Simulation summary

Crystal & Space group & System & Functional & Result & experiment \\
\hline
CdIn4P4S & R3m & - & r2SCAN+rVV10 & ρ 4.75 g cm⁻³; decomposition energy (negative if stable) 8 meV atom⁻¹; cohesive energy of the solid 3.35 eV/atom & - \\
hexagonal B$_2$InTi$_2$ & P-6m2 & - & r2SCAN meta-GGA & volume per atom 12.9 A^3/atom & - \\
HgIn4Te3 & P2/c & - & r2SCAN+rVV10 & volume per atom 29.2 A^3/atom & - \\
hexagonal Au$_9$K$_2$Mg & P-6m2 & - & r2SCAN meta-GGA & magnetization M 0.00 μ_B/atom & - \\
orthorhombic Bi$_2$O$_6$W & P2$_1$2$_1$2$_1$ & - & r2SCAN meta-GGA & volume per atom 14.7 A^3/atom & Bi2O6W (Pca21): volume = 13.55 Å³/atom (diffraction) \\
Pt8Ge5As3Se8 & P1 & - & r2SCAN meta-GGA & ρ 10.19 g cm⁻³; decomposition energy (negative if stable) 38 meV atom⁻¹ & - \\
rhombohedral AsCo$_3$Fe$_3$ & R-3m & - & DFT (PBEsol) & volume per atom 12.6 A^3/atom & - \\
monoclinic O$_6$Th$_2$Ti & C2/c & - & r2SCAN meta-GGA & volume per atom 14.1 A^3/atom & - \\
monoclinic FeO$_7$ScSi$_2$ & C2 & - & r2SCAN+U & magnetization M 0.00 μ_B/atom & - \\
monoclinic Au$_4$HfPd$_2$Zr & P2/c & (010) face & r2SCAN meta-GGA & surface energy per unit area 1.43 J m⁻² & - \\
rhombohedral B$_{16}$Rh$_3$Zr$_7$ & R-3m & - & r2SCAN meta-GGA & E$_f$ -0.90 eV/atom & - \\
monoclinic N$_{21}$Ti$_{19}$ & Cm & - & r2SCAN meta-GGA & bulk modulus 264 GPa & - \\
cubic ClMoSe & F-43m & - & HSE06 hybrid DFT & calculated band gap 1.70 eV & - \\
tetragonal SiTe$_2$ & I-4 & B substitutional on Si & derived from HSE06, and from the study of a defect (r2SCAN, against HSE06's band edges, with one trapped carrier's self-interaction removed) & energy distance of the dopant acceptor level from the valence or conduction band edge, whichever is closer 0.83 eV & - \\
Cd8TeS15 & R3 & - & HSE06 hybrid DFT & calculated band gap 1.98 eV & - \\
rhombohedral B$_{31}$CGeN$_{31}$ & R3m & - & r2SCAN meta-GGA & ρ 3.66 g cm⁻³; decomposition energy (negative if stable) 140 meV atom⁻¹; cohesive energy of the solid 6.69 eV/atom & - \\